According to r2SCAN, Pd2CuNiIn4Bi2 [No. 156] ((1,1) superlattice) has a volumetric mass density of 9.520 g/cm3, a ⟨dNN⟩ of 2.779 Å, a unit-cell parameter a of 4.487 Å, a unit-cell edge length c of 12.13 Å, an average distance d_avg from Ni to the 11 nearest atoms of 2.930 Å and an average distance d_avg from Cu to the 11 nearest atoms of 2.979 Å.
At the LAK level, ZrTiSiGe [No. 47] ((1,1) superlattice) shows a volume of 17 Å³ per atom.
At the EAM (force field) level, Ag2CuNi [No. 65] ((1,1) superlattice) shows a G_VRH of 29.67 GPa, an E_Hill of 81.86 GPa, a maximum zone-centre vibrational frequency of the computational cell of 242.7 cm⁻¹, a Voigt-Reuss-Hill Poisson ratio ν_VRH of 0.380, a polycrystalline P-wave velocity of 3.998 km/s and a polycrystalline shear wave velocity of 1.761 km/s.
According to PET-MAD-S 1.6 (machine-learned potential), Sr3MgSe4 [P4/mmm] has a bulk modulus B0 of 48 GPa.
When RhGe (Pnma) is measured, the volume is 15.01 Å³/atom (diffraction). According to PET-MAD-S 1.6 (machine-learned potential), MnP-type RhGe has a volume of 15 Å³ per atom.
According to WC, Ag2CuNiIn4 [No. 187] ((1,1) superlattice) has a DOS within ~0.4 eV of EF of 0.425 states/eV per atom.
At the PBEsol level, La2Ni2Sn2SiGe [No. 38] ((1,1) superlattice) shows a volume of 21 Å³ per atom.
At the PBEsol level, Sc4BC [No. 115] ((2,2) superlattice) shows a formation energy of -0.3 eV/atom.